According to DFT (LDA), MgZn4S5 [I-4, #82] has a calculated E_gap of 2.15 eV.

At the DFT-PBEsol level, In3AlAs4 [Cm] (-1.5% biaxial strain in the (001) plane) shows a longest In bond length in the first coordination shell of 2.651 Å and a lattice strain perpendicular to the (001) planes of 1.394 %.

Measurements on unstrained BeO (wurtzite, P63mc) find a band gap of 10.63 eV (77 K, direct). According to DFT-HSE06, bromellite (BeO) (+3.6% equibiaxial strain in (0001)) has a calculated min. direct gap of 8.575 eV.

At the PBE+D3(BJ) level, BiSbSeTe2 [R3m, #160] shows a lattice parameter a of 4.243 Å, a c lattice constant of 29.53 Å, a theoretical density of 7.196 g cm⁻³ and a mean nearest-neighbor separation of 3.018 Å.

At the LAK level, Fe2Mn [I4/mmm, #139] (-4.5% axial strain along [110] at fixed cross-section) (remark: doubtful: it relaxed to a cell whose proportions differ from the given one's by over 8%) shows a mean density of states in a window of roughly ±0.2 eV centred on E_F of 0.730 states/eV per atom, a ⟨v_F⟩ of 4.221 10⁵ m/s, a spin polarization around the Fermi energy of -64.26 %, a maximum atom-resolved spin moment of 3.667 Bohr magnetons, an elastic strain energy of 14.57 meV per atom and a uniaxial stress (tension positive) of -7.177 GPa.

According to PET-OMat-S (machine-learned potential), FePt2Ni5 [P4/mmm] (+0.75% biaxial strain in the (001) plane) has a V/N of 12.3 Å^3/atom.

At the HSE03 level, KNaMg2As2 [P4mm, #99] (+3% equibiaxial strain in (100)) shows a calculated E_gap of 1.26 eV.

At the DFT-r2SCAN level, InGaNAs [I212121] shows a shear modulus (VRH average) of 46.08 GPa, a Young's modulus E in the Hill approximation of 119.2 GPa, a Poisson's ratio from the Hill-averaged bulk and shear moduli of 0.294, an empirically estimated Vickers hardness of 6.958 GPa, a polycrystalline longitudinal sound velocity of 5.099 km s⁻¹ and a S-wave velocity of the polycrystalline material of 2.756 km s⁻¹.

At the DFT-PBE level, delta-NbNi3 (under biaxial strain of -3% in the (001) plane, other dimensions fixed) shows a mean nearest-neighbor separation of 2.475 Å, a smallest first-neighbour distance of niobium of 2.484 Å and a longest Nb bond length in the first coordination shell of 2.619 Å.

According to GFN1-xTB (tight binding), GeSi3C4 [Pmm2, #25] (under an applied pressure of 2 GPa) has a V/N of 11.9 Å^3/atom.

According to RPBE, MgCdZn2O4 [Pmm2, #25] (-3% equibiaxial strain in (100)) has an average electron effective mass of 0.19 m₀.

According to MACE-MPA-0 (machine-learned potential), Re3Fe3Pd2 [Amm2] has a V/N of 13.8 Å^3/atom.

According to DFT-HSE06, a two-dimensional structure of MoTe2 (in-plane strain: -1%, biaxial) has a calculated min. direct gap of 1.855 eV.

According to DFT-PBE, Pd3Cu [Cmmm] has a mean density of states in a window of roughly ±0.2 eV centred on E_F of 1.094 states/eV per atom.

According to DFT-PBEsol, wurtzite CdTe [P63mc] (+0.5% biaxial strain in the (0001) plane) has an elastic strain energy of 0.259 meV per atom and a half-trace of the in-plane stress tensor (compression negative) of 0.362 GPa.

According to DFT-PBEsol, SnZr2SiO8 [Cmm2, #35] has a calculated min. direct gap of 2.799 eV.

In the lab, unstrained WSe2 (2H hexagonal, P63/mmc) shows a = 3.287, c = 12.983 Å (powder, 300 K, synchrotron XRD). In the lab, unstrained WSe2 (P63/mmc) shows a density of 9.2 g/cm³. According to PBE+D3(BJ), 2H-WSe2 (+0.8% equibiaxial strain in (0001)) has a lattice parameter a of 3.307 Å, a c lattice constant of 12.75 Å, a theoretical density of 9.400 g cm⁻³, a mean nearest-neighbor separation of 2.541 Å, a smallest first-neighbour distance of tungsten of 2.541 Å and a longest W bond length in the first coordination shell of 2.541 Å.

At the HSE06@PBE level, BaTeSe [Fmmm, #69] (+1% equibiaxial strain in (010)) shows a calculated min. direct gap of 1.768 eV.

According to PBE+U, SrYV3O7 [Cmm2, #35] has a formation energy from the elements of -2.80 eV atom⁻¹.

According to DFT-PBE, NaCl-type LaP (+1.5% equibiaxial strain in (001)) has an elastic strain energy of 6.564 meV per atom and a half-trace of the in-plane stress tensor (compression negative) of 2.455 GPa.

According to PET-OMat-S (machine-learned potential), W2RuIrO8 [Cmm2, #35] has a K_0 of 236 GPa.

At the SevenNet-l3i5 (machine-learned potential) level, NbSF2 [P4/mmm, #123] shows a V/N of 20.4 Å^3/atom.

According to PBE+D3(BJ), HfTi4Se10 [P-3m1, #164] (-3.6% equibiaxial strain in (0001)) has a mean density of states in a window of roughly ±0.4 eV centred on E_F of 0.326 states/eV per atom, an elastic strain energy of 24.73 meV per atom and a half-trace of the in-plane stress tensor (compression negative) of -5.215 GPa.

According to vdW-DF2, ScIn2AlO6 [R3] (-2.4% biaxial strain in the (0001) plane) has a calculated min. direct gap of 3.261 eV.